{"compound": "Ag5InF8", "space_group": "C2/m", "method": "PBEsol", "volume [Å³ per atom]": 15.6}
{"compound": "LaAlGe (lanthanum aluminum germanide)", "space_group": "I41md", "method": "r2SCAN", "remark": "without LO-TO splitting", "highest zone-center phonon [cm⁻¹]": 353, "expt.": "highest zone-centre phonon = 353 cm⁻¹ (body-centred tetragonal, single crystal, 300 K, polarised Raman)"}
{"compound": "In3GaSe4", "space_group": "Cmcm", "system": "on the lattice of In3GaTe4", "method": "LDA", "calculated smallest direct gap [eV]": 0.412}
{"compound": "AlB2N3", "space_group": "Cm", "system": "-1% biaxial strain in the (001) plane", "method": "r2SCAN+rVV10", "volume [Å³ per atom]": 8.4}
{"compound": "Zr3S3SeTe2", "space_group": "P31m", "method": "LDA", "calculated band gap [eV]": 0.00}
{"compound": "Li3ScPd4", "space_group": "Im-3m", "method": "PBEsol", "bulk modulus [GPa]": 97}
{"compound": "Ta2Nb3VC6", "space_group": "P3m1", "method": "HSE06", "calculated band gap [eV]": 0.00}
{"compound": "MgTaIr2", "space_group": "Fm-3m", "method": "r2SCAN", "volume [Å³ per atom]": 15.5}
{"compound": "MgZn4S2Se3", "space_group": "R3m", "method": "r2SCAN+rVV10", "electron effective mass [electron masses]": 0.16}
{"compound": "sinoite (disilicon dinitride oxide)", "system": "+4.5% biaxial strain in the (001) plane, other dimensions held", "method": "HSE06", "calculated band gap [eV]": 5.81}
{"compound": "Li2InGaSe4", "space_group": "I-4", "method": "SevenNet-0+D3(BJ) (machine-learned potential)", "volume [Å³ per atom]": 24.2}
{"compound": "MgAgAs-type TiPtGe", "method": "r2SCAN", "volume [Å³ per atom]": 17.6}